DFT results

hybrid DFT (HSE06) predicts that a neutral missing Al atom (site 1 of 2) in orthorhombic Al₂Ta (Pnma, orthorhombic) (periodic cell with 24 atoms) has a DOS within ~0.4 eV of EF of 0.283 states/eV per atom.
hybrid DFT (HSE06) gives Al replacing In in trigonal In₂Ti₈C₃N₃ (P3̄m1, trigonal) (doped with 12.5% aluminum) a DOS within ~0.4 eV of EF of 0.254 states/eV per atom.
r2SCAN-L gives HfAgGe2 (P4/nmm) a calculated VBM–CBM gap of 0.00 eV.
DFT-LDA predicts that neutral B on the S site (site 2 of 4) in monoclinic CaB₂S₄ (Cc, monoclinic) (periodic cell with 42 atoms) has a net spin magnetic moment per cell of 1 μB and a maximum atom-resolved spin moment of 0.107 μB.
DFT (PBEsol) gives a (010) slab of InBi₂SbTe₆ (≈10-Å-thick layer with the outermost Sb substituted by Sc, indices in the ordered crystal's lattice basis) a workfunction of 4.05 eV.
PET-OMAD-S (machine-learned potential) gives a neutral missing Ga atom (6-fold site) in monoclinic Ga₂Ba₄O (P2₁/m, monoclinic) (28-atom host supercell, chemical potentials taken from the elemental phases) a formation energy E_f of 1.08 eV.
LDA (VWN) gives orthorhombic AuHf₄GeC₂ (Amm2, orthorhombic) a calculated VBM–CBM gap of 0.00 eV.
DFT (PBEsol) predicts that a (11-20) film of Co3Cu (about 7 Å thick ({110} on the underlying cubic axes), with Pd for the outermost Cu) has a magnetization M of 1.30 μ_B/atom.
DFT (PBEsol) predicts that tetragonal In₂Pt₈P (P4/mmm, tetragonal) has a DOS within ~0.4 eV of EF of 0.456 states/eV per atom.
DFT (PBEsol) gives Ge replacing Si in chalcopyrite zinc silicon phosphide (substitution level 1/8) a calculated maximum gap around the Fermi energy of 1.159 eV and a calculated E_LUMO − E_HOMO of 1.159 eV. In the lab, undoped ZnSiP2 (I-42d) shows a band gap of 2.07 eV (experimental pseudodirect gap quoted from Landolt-Börnstein).
DFT (PBEsol) gives tetragonal PdCo₃Fe₄ (I4/mmm, tetragonal) a single-crystal elastic constant C13 of 199.5 GPa, a single-crystal elastic constant C33 of 260.6 GPa, a single-crystal elastic constant C44 of 123.5 GPa, a maximum atom-resolved spin moment of 2.764 μB, a Voigt-Reuss-Hill Poisson ratio ν_VRH of 0.339 and a polycrystalline longitudinal elastic wave velocity vl of 5.853 km/s.
hybrid DFT (HSE06) predicts that N replacing O (site 3 of 3) in trigonal Pb₃Mg₃P₂TeO₁₄ (P321, trigonal) (substitution level 1/28) has a length of lattice vector a of 8.484 Å, a c-axis length of 5.223 Å, a mean nearest-neighbor distance dNN of the dopant site of 1.661 Å and a lattice volume change on a per-atom basis of 1.357 %.
MS-B86bl gives a neutral missing As atom in orthorhombic AlIn₃As₂Sb₂ (Fmm2, orthorhombic) (32-atom host supercell, chemical potentials taken from the elemental phases) (remark: doubtful: it includes the strain energy of another functional's geometry) a formation energy E_f of 2.52 eV.
DFT (PBEsol) predicts that Rh substituting for Zr in rock-salt ZrC (Fm-3m) (1 in 16) has a substitution energy E_sub of 4.49 eV.
DFT (PBEsol) gives the (112̄0) face of rhombohedral CrNaSe₂ (R3m, rhombohedral) (9.3 Å slab) a magnetization M of 0.75 μ_B/atom.
hybrid DFT (HSE06) predicts that neutral La on the Cu site in monoclinic Al₇Cu₂Y₂La (C2/m, monoclinic) (periodic cell with 36 atoms) has a DOS within ~0.4 eV of EF of 0.339 states/eV per atom.
SOGGA11 predicts that monoclinic Pt₄Sc₂PrLaGe₄ (C2/m, monoclinic) (remark: doubtful: it includes the strain energy of another functional's geometry) has a heat of formation of -1.15 eV/atom.
DFT (PBEsol) predicts that cubic In₄AgCu₃Zr₄Mg₄ (P4̄3m, cubic) has a heat of formation of -0.13 eV/atom.
hybrid DFT (HSE06) predicts that BaAlSiH (P3m1) has a calculated VBM–CBM gap of 1.24 eV.
PBEsol+DMFT gives rhombohedral AuNi₃C (R3̄m, rhombohedral) a largest persistent d-electron local moment in the paramagnet of 0.173 μB, a largest instantaneous d-shell moment m_inst of 1.056 μB and a QP mass enhancement of 1.497.
DFT (PBEsol) predicts that a neutral missing W atom (site 1 of 2) in tetragonal W₃Nb₅ (P4/mmm, tetragonal) (periodic cell with 32 atoms) has a DOS within ~0.4 eV of EF of 0.878 states/eV per atom.
optB88-vdW predicts that Mo2ReS4Se2 (Cm) (remark: doubtful: it includes the strain energy of another functional's geometry) has a heat of formation of -0.74 eV/atom.
r2SCAN+SOC predicts that the (0001) face of trigonal AgPt₈ (P3̄1m, trigonal) (6.8 Å slab) has a DOS within ~0.2 eV of EF of 1.512 states/eV per atom.
HSEsol gives NbWMn4 (F-43m) a DOS within ~0.4 eV of EF of 0.687 states/eV per atom, a spin polarization near the Fermi level of 54.65 % and a maximum atom-resolved spin moment of 3.758 μB.